Calculated properties

Si7C (space group Pm, No. 6) by DFT-PBEsol -> volume 17.2 Å³/atom
Sn5S6Te4 (space group P3m1), +0.8% biaxial strain in the (0001) plane by r2SCAN+D3(BJ) (remark: doubtful) -> energy relative to the unstrained cell 1.094 meV/atom
In5Bi3S3 (space group Pmm2) by DFT-PBEsol -> formation energy -0.14 eV/atom
PtAgRu6 (space group P2/m, No. 10) by LDA (VWN) -> calculated band gap 0.00 eV
UWN4 (space group P4/mmm) by SG4 -> density of states within about 0.2 eV of the Fermi level 0.371 states/eV per atom
H2NiO2 (space group P-3m1) by rev-vdW-DF2 -> volume 7.6 Å³/atom [experimental value: volume 7.80 Å³/atom (293 K, diffraction)]
La4IrO7 (space group C2/m, No. 12), pressurized to 8 GPa by DFT-r2SCAN -> volume 14.6 Å³/atom
LuRhH6 (space group R-3m, No. 166) by PET-OMat-S (machine-learned potential) -> shear modulus (Hill average) 43.58 GPa, Young's modulus (Hill average) 109.6 GPa, elastic constant C11 186.0 GPa, elastic constant C12 44.74 GPa, elastic constant C13 24.42 GPa, elastic constant C33 132.4 GPa